Formula; Symmetry; Case; Theory; Remark; Result; expt.
SrTcO3; Pnma; -; HSE; -; "largest local moment 1.61 μ_B; μ_0M 0.00 T; energy advantage of parallel spin alignment over the best alternative arrangement -298 meV per magnetic atom"; ordered moment 2.13 μB (for Tc, at a low temperature)
Y2Co3Ru; R-3m; no spin; r²SCAN; -; ΔE_f -0.02 eV atom⁻¹; -
Y2Rh3AuHg2; Pmmm; (211) surface; r2SCAN+rVV10; -; WF 4.30 eV; -
rhombohedral BiLa₆O₁₂; R3̄; -; r²SCAN; -; "crystallographic density D_x 6.51 g/cc; energy relative to competing phases 36 meV/atom; crystal binding energy relative to isolated atoms 6.28 eV atom⁻¹; electronic DOS g(E_F) 0.51 per eV per atom"; -
Mn3WO6; Pc; -; r2SCAN+U; -; computed E_gap 1.89 eV; -
trigonal RhSc₃Mn₂Na₄S₁₀; P3m1; -; HSE; -; computed direct band gap 2.54 eV; -
triclinic Fe₈ZnCu₃O₁₆; P1; -; r2SCAN+U; -; volume 10.7 Å^3/atom; -
MgAl2S4; Pc; -; evGW0; -; computed E_gap 5.96 eV; MgAl2S4 (Pnma): optical gap 4.33 eV (at 13 K, by optical absorption, on a single crystal)
Mg4BAsSe4; Pca21; -; r2SCAN+rVV10; -; volume 19.6 Å^3/atom; -
monoclinic RuCrTe₃; P2₁/m; -; r2SCAN+rVV10; the magnetic order is undecided; "largest local moment 3.54 μ_B; μ_0M 0.33 T; Fermi-level spin polarization magnitude 51 %; energy advantage of parallel spin alignment over the best alternative arrangement 0.0 meV per magnetic atom"; -
orthorhombic CrCaO₃; Pnma; bands: r2scan; constrained RPA (on r2SCAN's bands without spin); -; "cRPA Hubbard U for the frontier d bands 2.8 eV; Hund's exchange J_H of the frontier d bands from constrained RPA 0.41 eV; correlation strength U/W of the frontier d bands from constrained RPA 1.32; interionic electron-transfer cost normalised to the hopping-induced spread of the orbitals 0.99"; -
orthorhombic Sn₃In₂RuNb; Fmmm; -; r²SCAN; -; net magnetic moment μ 0.00 Bohr magnetons per atom; -